Computed values

1. hexagonal LaPPt in P6₃/mmc, No. 194, wavelength: 633, thickness: 10: r²SCAN C* value in CIELAB colour space 2, planar-surface α_s 56 %, T_vis (daylight, 10 nm thick film) 40 %, bandwidth of hyperbolic dispersion 0.00 eV, reflectance difference between polarizations at 633 nm 1 points
2. monoclinic lithium metagermanate (Li₂GeO₃) in Cc, No. 9: evGW0 from r2SCAN evGW0 direct band gap 6.99 eV; vs measured: Li2GeO3 (Cmc21): optical gap 6.0 eV
3. tetragonal NaP₄Sc₄ in I4/mmm, No. 139: r²SCAN net magnetic moment μ 0.05 μB per atom
4. KBr2Cl in P21/m: HSE calculated E_g^dir 2.95 eV
5. hexagonal Ga₆ScY₂ in P6/mmm, No. 191: r²SCAN ΔH_f -0.70 eV atom⁻¹
6. tetragonal CdCu₂Se₄Ti in I-42m, No. 121: r2SCAN, of the electrons alone, at long wavelengths optical anisotropy Δn 0.252, optical index n 3.271
7. rhombohedral Be₃Ni₃Si₂ in R-3m, No. 166: a learned potential, on a structure that the potential relaxed and DFT didn't equilibrium volume V_0 from ML force field relaxation only (no DFT relaxation) 11.03 Å³ per atom, formation energy from a machine-learning potential on its own relaxed structure without DFT relaxation -0.278 eV atom⁻¹, energy relative to competing phases from a machine-learning potential, on a geometry optimized with the potential but not with DFT 138 meV/atom
8. KScI3 in P63/mmc: r2SCAN+rVV10 ΔH_f -1.41 eV atom⁻¹
9. tetragonal Br₂F₂GaTl in P4/mmm, No. 123, temperature: 300: r²SCAN 4ph scattering rate Γ_4ph normalised by the total rate for heat-carrying modes at 300 K (BTE with r2SCAN force constants) 22 %, MFP below which phonons contribute 50% of κ_lat at 300 K (r²SCAN, BTE) 3.0 nm
10. cubic alane (AlH₃) in Pm-3m, No. 221: r²SCAN calculated VBM–CBM gap 1.45 eV; vs measured: AlH3 (R-3c): optical gap 3.72 eV (powder, UV-vis diffuse reflectance absorption edge)
11. tetragonal O₄PaY in I4₁/amd, No. 141: r²SCAN low-frequency dielectric constant 22.2
12. rhombohedral I₃RhTe₆ in R-3c, No. 167: r2SCAN+D4 calculated E_g^dir 1.16 eV
13. Li5TaO5 in C2/m: r²SCAN average volume per atom 9.7 Å³ per atom
14. Sn(NH3)2Br2 in Imm2: HSE calculated E_g^dir 2.92 eV
15. tetragonal sodium bismuth fluoride (NaBiF₄) in I4₁/a, No. 88: r²SCAN m*_DOS,e 3.78 mₑ, electron effective mass in the lightest direction 0.86 mₑ, m*_e along the heaviest axis 4.65 mₑ, CB to CB+1 separation ΔE at the CBM k-point 1.22 eV, hole density-of-states effective mass 10.62 mₑ, minimum eigenvalue of the hole effective-mass tensor 2.97 mₑ
16. rhombohedral H₃I₃OPb in R3c, No. 161: r²SCAN net magnetic moment μ 0.00 μB per atom
17. trigonal As₂BaCd₂ in P-3m1, No. 164: r2SCAN+rVV10 highest hole effective mass in any crystal direction 1.04 mₑ, vertical energy spacing from the valence band edge to the next band below 0.21 eV, smallest splitting between the lowest and next conduction bands near the conduction band minimum 0.00 eV, minimum splitting between the top two valence bands near the VBM 0.12 eV, average effective mass of the heavier carrier 0.25 mₑ, contrast in directionality between electrons and holes 31.8
18. delafossite O₂PdRh: r²SCAN ΔH_f -0.74 eV atom⁻¹
19. tetragonal Cs₃H₃S₂ in P4/n, No. 85: r2SCAN+rVV10 ΔH_f -0.80 eV atom⁻¹
20. orthorhombic Cs₂Ni₃Se₄ in Fmmm, No. 69: r²SCAN ε_inf 7.04
21. rhombohedral AlSiTe in R-3m, No. 166: r2SCAN+rVV10 ΔH_f -0.29 eV atom⁻¹
22. cubic Fe₂Ta in Fd-3m, No. 227: r²SCAN maximum local magnetic moment 2.39 μ_B, J_s 1.20 T, magnitude of the spin polarisation P at the Fermi energy 41 %, energy by which FM order is favored over the best competing order 35 meV per magnetic atom
23. trigonal silver aluminium sulfide (AgAlS₂) in P3m1, No. 156: r2SCAN+rVV10 calculated VBM–CBM gap 2.32 eV; vs measured: AgAlS2 (I-42d): band gap 3.13 eV (single crystal, room-temperature gap)
24. monoclinic AsIr₂Se₂Sn in Pm, No. 6, element: Sn: a learned potential, harmonic, on a structure that the potential relaxed and DFT didn't lowest Γ-point optical phonon frequency from a machine-learned potential (negative if imaginary) 101 cm^-1, highest zone-centre mode wavenumber from an ML force field neglecting LO/TO splitting 283 cm^-1, lowest phonon frequency at cell-doubling wavevectors from a machine-learning potential (negative if imaginary) -106 cm^-1, frequency of the most unstable phonon mode with a machine-learned interatomic potential (negative, or 0 if all modes are stable) -106 cm^-1, highest phonon frequency from a machine-learned interatomic potential 286 cm^-1